Calculated properties

Q: What does HSE give for AgCu2AsS4 (I-42m)?
A: The V/N is 20 Å³ per atom.

Q: What does r2SCAN+rVV10 give for Ge1 Sn3 Te4 (Cm)?
A: The V/N is 31 Å³ per atom.

Q: What does r2SCAN+rVV10 give for Mo2 O5 Sn1 (P21/c)?
A: The V/N is 13 Å³ per atom.

Task: estimate the r²SCAN result for Fe6 Hf1 Mo1 Ta1 (I41md).
Answer: V/N 14 Å³ per atom

Q: What does r2SCAN+rVV10 give for MgTe (magnesium telluride) (I41md)?
A: The V/N is 44 Å³ per atom.
Experimentally, MgTe (P63mc) has a volume of 32.42 Å³/atom (diffraction).

Task: estimate the r²SCAN result for Hf1 La2 O4 (Pmm2).
Answer: V/N 18 Å³ per atom

Task: estimate the r2SCAN+U result for FeOBr (iron oxybromide) (Pca21).
Answer: V/N 23 Å³ per atom

Q: What does r²SCAN give for MnP (P63/mmc)?
A: The V/N is 14 Å³ per atom.
Experiment gives MnP (Pnma) a volume of 12.34 Å³/atom (diffraction).